Calculated properties

CsPbBr3 (Pm-3m), on the lattice of CsPbI3 | HSE06@PBE | calculated smallest direct gap 2.843 eV
KI (Pm-3m) | HSE06@PBE | calculated smallest direct gap 4.482 eV [experimental value: KI (rocksalt, Fm-3m): band gap = 6.0 eV]
TiGeO4 (P-4m2), on the lattice of HfGeO4 | HSEsol | calculated smallest direct gap 2.582 eV
Li3SbTe4 (P-43m) | DFT-PBE | calculated smallest direct gap 0.852 eV
rutile MgF2 (P42/mnm), +0.8% uniaxial strain along [110] | GW (G0W0@PBE) | calculated smallest direct gap 11.09 eV [experimental value: unstrained MgF2 (P42/mnm): optical gap = 11.8 eV (single crystal, approximate one-photon absorption edge)]
Sn2SSe3 (P2/m), +1.2% biaxial strain in the (001) plane | HSE06@PBE (remark: doubtful) | calculated smallest direct gap 1.366 eV
BaSr3Al2Nb2O12 (I4mm) | HSE06@PBE | calculated smallest direct gap 2.507 eV
Pb2SSe (P4/nmm) | DFT-PBEsol | calculated smallest direct gap 0.258 eV [experimental value: PbS0.5Se0.5 (alloy, Fm-3m): band gap = 0.33 eV (300 K)]